Simulation summary

| crystal | space group | system | method | remark | result | experiment |
|---|---|---|---|---|---|---|
| Fe3Co2Ni | P4/mmm | -1% biaxial strain in the (100) plane | DFT (PBE) | - | largest on-site spin moment 2.788 μB; average in-plane stress (tensile positive) -0.682 GPa | - |
| SnWSe$_4$ | P2/m, no. 10 | - | rev-vdW-DF2 | - | volume per atom 24 Å3/atom | - |
| YInGa$_2$O$_6$ | P-3m1, no. 164 | biaxial ε$_∥$ = +1.5%, (0001) plane | DFT (PBEsol) | - | m$_e$* 0.29 m_0 | - |
| Fe$_6$CoNi | Amm2, no. 38 | - | PET-OMat-S (machine-learned potential) | - | lowest Γ-point phonon frequency excluding acoustic modes (imaginary reported as negative) 142.7 cm-1 | - |
| ordered NbS$_{1.25}$Se$_{0.75}$ | P3m1, no. 156 | - | PBE+D3(BJ) | - | volume per atom 20 Å3/atom | - |
| alpha-quartz GeO2 | P3221 | - | DFT (PBEsol) | - | m$_e$* 0.42 m_0 | - |
| Mg3PAs | Pmm2 | +3% biaxial strain in the (010) plane | WC | - | volume per atom 24 Å3/atom | - |
| GeSi$_2$O$_6$ | C222, no. 21 | at a pressure of 9 GPa | DFT (PBEsol) | - | calculated electronic band gap 4.8 eV | - |
| HfCoSi | F-43m, no. 216 | - | DFT (PBEsol) | - | lowest Γ-point phonon frequency excluding acoustic modes (imaginary reported as negative) 195.3 cm-1 | - |
| In$_4$Al$_3$GaS$_{12}$ | R3, no. 146 | - | SevenNet-l3i5 (machine-learned potential) | - | elastic stiffness c44 16.28 GPa; Poisson's ratio from the Hill-averaged bulk and shear moduli 0.364; longitudinal wave velocity of the polycrystalline aggregate 5.205 km/s; transverse elastic wave velocity in the polycrystal 2.407 km/s; Debye temperature (elastic) 296.1 K | - |
| TaAsBr | P-6m2, no. 187 | - | DFT-LDA | - | formation enthalpy -0.4 eV atom⁻¹ | - |
| α-Ga | - | biaxially strained by +3.6% in the (100) plane, cell otherwise fixed | DFT (PBE) | - | lowest Γ-point phonon frequency excluding acoustic modes (imaginary reported as negative) 69.14 cm-1 | - |
| SnSi$_2$CGe$_2$ | Cm, no. 8 | biaxially strained by +2.4% in the (001) plane, cell otherwise fixed | DFT (PBE) | - | strain energy 12.20 meV per atom; average in-plane stress (tensile positive) 4.095 GPa | - |
| MoMg | Pm-3m, no. 221 | with the lattice vectors of TiMg | DFT (PBEsol) | doubtful | largest on-site spin moment 0.816 μB | - |
| Sc$_6$GaN$_7$ | Immm, no. 71 | - | SevenNet-0+D3(BJ) (machine-learned potential) | - | formation enthalpy -1.9 eV atom⁻¹ | - |
| LiTaO3 | R-3c | - | DFT (PBEsol) | - | calculated minimum direct band gap 3.328 eV | LiTaO3 (R3c): smallest direct gap 4.9 eV (298 K) |
| CaMnSe$_3$ | I4/m, no. 87 | biaxial ε$_∥$ = -0.75%, (110) plane | SevenNet-l3i5 (machine-learned potential) | not the ground state; doubtful: it relaxed to a cell whose proportions differ from the given one's by over 8% | strain energy 0.816 meV per atom; average in-plane stress (tensile positive) -0.777 GPa | - |
| ordered In$_{0.75}$Ga$_{0.25}$N | P6$_3$mc, no. 186 | - | DFT (r2SCAN) | doubtful: it includes the strain energy of another functional's geometry | ΔE relative to Pm -18.19 meV per atom | - |
| zinc-blende ZnS | - | +3% [110]/[001] shear strain | MACE-MPA-0 (machine-learned potential) | - | strain energy 2.661 meV per atom; stress in shear 1.409 GPa | - |
| SnGe$_2$Si$_3$N$_8$ | C2/m, no. 12 | +1.2% [100] uniaxial strain | DFT (PBEsol) | doubtful | static dielectric constant 16 | - |
| La$_2$PN | P4/mmm, no. 123 | - | DFT (PBE) | - | lowest Γ-point phonon frequency excluding acoustic modes (imaginary reported as negative) -206.8 cm-1 | - |
| ZrNb$_2$PdSi$_4$ | Pm, no. 6 | - | DFT (PBEsol) | - | crystallographic density D$_x$ 6.659 g/cc; average nearest-neighbor distance 2.510 Å; cell length a 5.154 Å; unit-cell edge length b 3.735 Å; unit-cell edge length c 6.447 Å; ∠(a, c) of the conventional cell 95.05 deg | - |
| SnSeS | - | 2D sheet, +0.75% in-plane biaxial strain | DFT-LDA | - | VBM depth below vacuum 6.4 eV | - |
| InAlPSb | R3m, no. 160 | - | DFT (r2SCAN) | without LO-TO splitting | highest Γ-point phonon frequency 415 cm-1 | - |
| PdNb2S6 | - | sheet | DFT (PBEsol) | - | electronic density of states near the Fermi level (within about 0.2 eV) 0.174 states/eV per atom | - |
| rhombohedral BiFeO$_3$ | - | - | DFT (PBE) | doubtful | m$_e$* 8.86 m_0 | - |
| mixed-valence perovskite CsAuI$_3$ | - | biaxial ε$_∥$ = -1.2%, (100) plane | DFT (PBE) | - | volume per atom 44 Å3/atom | unstrained CsAuI3 (I4/mmm): volume 41.49 Å³/atom (297 K, diffraction) |
| orthorhombic CaTiO$_3$ | - | +1% [001] uniaxial strain | r2SCAN0 | - | calculated electronic band gap 4.9 eV | unstrained CaTiO3 (orthorhombic perovskite, Pnma): band gap 3.46 eV |
| Li$_2$TaNbO$_6$ | R-3, no. 148 | - | DFT (PBEsol) | doubtful: it includes the strain energy of another functional's geometry | formation enthalpy -2.7 eV atom⁻¹ | - |
| AuMn | Pm-3m, no. 221 | with the lattice vectors of VMn | DFT (PBE) | - | electronic density of states near the Fermi level (within about 0.2 eV) 0.933 states/eV per atom; average Fermi velocity 3.856 10⁵ m/s; spin polarization P close to the Fermi level -56.02 %; largest on-site spin moment 3.022 μB | unstrained AuMn (CsCl type, tetragonally distorted at room temperature, P4/mmm): ordered moment 4.6 μB (for Mn, extrapolated to 0 K) |
| La$_2$RuAlO$_6$ | P4/mmm, no. 123 | at a pressure of 2.5 GPa | DFT (PBE) | - | electronic density of states near the Fermi level (within about 0.2 eV) 0.353 states/eV per atom | - |
| LaLuO3 | P63/mmc | - | DFT (PBE) | - | direction-averaged hole mass m$_h$ (harmonic mean) 2.600 m_0; Hill-averaged shear modulus G$_H$ 59.17 GPa; polycrystalline Young's modulus (Hill) 154.2 GPa; elastic stiffness c11 215.3 GPa; elastic stiffness c12 110.1 GPa | - |